DFT results

[PBEsol] Fe4Co2PdNi in P4mm, +1% uniaxial strain along [110]: calculated energy band gap = 0.00 eV
[HSE06] ZrCoSi3 in Cmmm: calculated energy band gap = 0.00 eV
[HSE06] orthorhombic Pb₂ZnS₂Se in Cmc2₁, #36: calculated energy band gap = 1.61 eV
[rev-vdW-DF2] CO2 in P42/mnm: calculated energy band gap = 6.37 eV
[r2SCAN] HfZrGeO6 in I4mm: calculated energy band gap = 0.38 eV
[DSH] trigonal KAg₃ZnC₆N₆ in P312, #149: calculated energy band gap = 5.82 eV
[PBEsol] orthorhombic YMnFeSi₂ (yttrium manganese iron silicide) in F222, #22, I-4m2 ordering: calculated energy band gap = 0.00 eV
[OFR2] monoclinic Ta₃NbO₅ (tantalum niobium oxide) in Cm, #8: calculated energy band gap = 0.00 eV
[PBE0] monoclinic Sn₂H₂Cl₄ in P2₁/c, #14, (001) plane strained biaxially by +2%: calculated energy band gap = 5.10 eV
[HSE06] monoclinic BaIn₂O₄ (barium indium oxide) in P2₁/m, #11, (100) plane strained biaxially by -1.6%: calculated energy band gap = 3.77 eV [expt.: unstrained BaIn2O4 (monoclinic, P21/c): band gap = 2.8 eV (powder, diffuse reflectance)]
[HSE06] Co4AsP3O4 in Cm: calculated energy band gap = 2.22 eV
[PBEsol0] monoclinic AuInGeSe₂S₂ in C2, #5: calculated energy band gap = 2.32 eV
[LDA] tetragonal Ti₂CrN₃ (titanium chromium nitride) in I4/mmm, #139, (001) plane strained biaxially by -0.75%: calculated energy band gap = 0.00 eV
[SCAN0] beta-GaSe in P63/mmc, -2% uniaxial strain along [11-20]: calculated energy band gap = 2.92 eV [expt.: unstrained GaSe (P63/mmc): band gap = 2.0 eV]
[PBEsol] orthorhombic Li₂MgCl₄ (lithium magnesium chloride) in Cmmm, #65: calculated energy band gap = 5.79 eV
[vdW-DF-cx] tetragonal NbNi₆Si (niobium nickel silicide) in P4/mmm, #123: calculated energy band gap = 0.00 eV